Computed values

When Y3PAs2 [Immm] is calculated with r2SCAN-L, the average DOS within approximately ±0.4 eV of the Fermi level is 0.093 states/eV per atom.
When MgHf2Ir3 [P4/mmm] is calculated with PET-OMat-S (machine-learned potential), the volume per atom is 16.9 Å³/atom.
We ran DFT-PBEsol on BiIn2O8Sb [No. 71] and found that its volume per atom is 12.9 Å³/atom.
We ran DFT-HSE06 on Al3Co2Cu [No. 123] and found that its average DOS within approximately ±0.2 eV of the Fermi level is 0.256 states/eV per atom.
When In2Mg [No. 139] is calculated with DFT-PBEsol, the unit-cell parameter a is 3.304 Å and the c lattice constant is 12.97 Å.
When LuO4V (I41/amd) is measured, the band gap is 3.87 eV (luminescence excitation spectra). When scheelite-type LuO4V is calculated with DFT-HSE06, the calculated Eg is 4.33 eV.
We ran DFT-PBEsol on Fe2Ir [No. 12] (remark: doubtful: it relaxed to a cell whose proportions differ from the given one's by over 8%) and found that its net spin moment is 1.52 μB per atom.
In the lab, La2O3 (P-3m1) shows a band gap of 6.0 eV (indirect, approximate). We ran B3PW91 on hexagonal La2O3 and found that its calculated maximum gap around the Fermi energy is 5.616 eV and its calculated energy of the lowest unoccupied state relative to the highest occupied state is 5.616 eV.